Calculated properties

YBiO2S (space group P3m1) by HSE06+D3 -> E_f -2.2 eV per atom
Tl2CaXeSe2 (space group R-3m) by r2SCAN+rVV10 -> E_f -1.0 eV per atom
HfHg (space group P4/mmm) by r2SCAN+rVV10 -> E_f -0.1 eV per atom
BaPt (space group P63/mmc) by DFT (PBE) -> E_f -0.8 eV per atom
Cd2GeO4 (space group Pna21) by r2SCAN+rVV10 -> E_f -1.6 eV per atom
NbSeS2 (space group P2_1/m) by optB86b-vdW -> E_f -0.8 eV per atom
BeNiF6 (space group P2_1/c) by r2SCAN+rVV10 -> E_f -2.3 eV per atom
B20 PtAl, no spin by r2SCAN meta-GGA -> E_f -1.1 eV per atom [measured: PtAl (P213): formation enthalpy = -47.95 kcal/mol (298 K)]
NiCuAl3 (space group P3m1) by r2SCAN meta-GGA -> E_f -0.5 eV per atom
Ca4Y6Pt7Si3 (space group Amm2) by r2SCAN+rVV10 -> E_f -1.0 eV per atom
TlYO2Br2 (space group P2_1/m) by r2SCAN+rVV10 -> E_f -1.9 eV per atom
Zr2Ni (space group I4/mmm) by r2SCAN meta-GGA -> E_f -0.2 eV per atom [measured: Zr2Ni (I4/mcm): formation enthalpy = -93.61 kJ/mol (298 K, direct synthesis calorimetry)]